K₄Na₂Pd(HIO₆)₂·8H₂O in P-1, #2 / r2SCAN / single-crystal elastic constant C45: -1.0 GPa / single-crystal elastic constant C46: 2.6 GPa / single-crystal elastic constant C56: 0.7 GPa
Ag₄IBr₃ in I-42m, #121 / r2SCAN+rVV10 / cell volume per atom: 30.8 Å³ per atom
EuIr₄B₄ in P4₂/n, #86 / r2SCAN / cell volume per atom: 12.9 Å³ per atom [lab value: volume 12.84 Å³/atom (diffraction)]
Li₂BaMnV₂O₈ in P-3, #147 / r2SCAN+U / bulk modulus B_0: 84 GPa
Na₃TbBi₂S₆ in C2/m, #12 / r2SCAN / effective mass of holes at 2° to the a-axis: 0.38 m₀ / effective mass of holes in the b direction: 0.81 m₀ / m_h at 2° to the (001) plane normal: 2.1 m₀
Zr₈Ga₂C₃N₃ in P-3m1, #164 / r2SCAN / Re(ε) at 633 nm: -2.1 / optical dielectric constant (imaginary part, 633 nm): 23
Y₅PS₄ in I4/m, #87 / r2SCAN / per-atom electron population of the occupied Y(4d) states: 2.1 / per-atom electron population of the occupied P(3p) states: 3.9 / mean energy of the filled phosphorus 3p states measured from the Fermi level: -3.63 eV / per-atom electron population of the occupied S(3p) states: 4.7 / mean energy of the filled sulfur 3p states measured from the Fermi level: -5.47 eV
FeScF₆ in Fm-3m, #225 / r2SCAN + SOC / magnetocrystalline anisotropy K: -0.077 MJ/m³ / magnetocrystalline anisotropy energy: -0.059 meV per magnetic atom